Within HSE06, Te substituting for Cl in rock-salt AgCl in Fm-3m (6.25% Te) (remark: doubtful) is found to have a calculated maximum gap around the Fermi energy of 1.713 eV and a calculated HOMO-LUMO gap of 0.000 eV. Measurements on undoped AgCl (Fm-3m) find a band gap of 3.0 eV.
Within HISS, the (10-11) surface of Yb5Si3 in P63/mcm (11.9 Å film) (remark: doubtful: it includes the strain energy of another functional's geometry) is found to have an E$_{surf}$ of 0.6 J m-2.
Within vdW-DF3-opt1, a neutral vacancy on the Hf sublattice (V_Hf) in Zn2Rh4HfMg in P4/mmm, no. 123 (32-atom cell) is found to have an electronic DOS in a window of about ±0.4 eV centered on the Fermi energy of 0.584 states/eV per atom.
Within r²SCAN, the (110) surface of Ni2VP3 in Pmc21 (9.0 Å film) is found to have an E$_{surf}$ of 1.1 J m-2.
Within r²SCAN, a neutral cobalt-on-iridium antisite defect in Ir$_4$Co in C2/m (30 atoms/cell) is found to have a mean radial shift ⟨Δr⟩ of the defect's first neighbours (negative if inward) of -0.021 angstrom and a maximum displacement of a host atom from its unrelaxed position of 0.044 angstrom.
LaScPd2Ga2 in P-3m1 was studied in r2SCAN+SOC, where its formation energy from the elements equals -0.9 eV atom⁻¹.
Within GAM, the (1 1 0) facet of NbCu$_2$Zn$_3$ in P4/mmm (4.0 Å thick film) is found to have a work function φ of 4.1 eV.
Within r²SCAN, V2WSi2 in P4/mbm is found to have an a-axis lattice constant of 6.443 angstrom and a lattice constant c of 3.220 angstrom.
AgAlTeSe in I2$_1$2$_1$2$_1$ was studied in HSE06, where its B$_0$ equals 50 GPa.
The (1 1 0) facet of Pd$_2$ZnIn in Fm$\bar{3}$m (11.1 Å thick film) was studied in r2SCAN-L (remark: doubtful: it includes the strain energy of another functional's geometry), where its E$_{surf}$ equals 0.9 J m-2.
Within optB88-vdW, Ta$_4$Mo$_3$ in R$\bar{3}$m is found to have an electronic DOS in a window of about ±0.4 eV centered on the Fermi energy of 0.779 states/eV per atom.
Within r2SCAN+D3(BJ), Hf$_3$S$_2$SeTe$_3$ in P31m is found to have a calculated HOMO-LUMO gap of 0.068 eV.
Within r2SCAN+SOC, Hf2TaGe6 in C222 is found to have an electronic DOS in a window of about ±0.4 eV centered on the Fermi energy of 0.279 states/eV per atom.
A neutral vacancy on the zirconium sublattice (13-fold site) in Sc$_3$ZrO in Cm (30 atoms/cell) was studied in PBEsol, where its electronic DOS in a window of about ±0.4 eV centered on the Fermi energy equals 1.082 states/eV per atom.
Within r2SCAN+SOC, the (1 0 0) facet of BaAg$_2$SiS$_2$Te$_2$ in C2 (17.8 Å thick film) (remark: doubtful: it includes the strain energy of another functional's geometry) is found to have an E$_{surf}$ of 0.2 J m-2.
Within optB88-vdW, the (1 0 0) facet of barium sulfate (BaSO$_4$) in Pnma (4.4 Å thick film) is found to have an E$_{vac}$ − E$_{VBM}$ of 6.4 eV.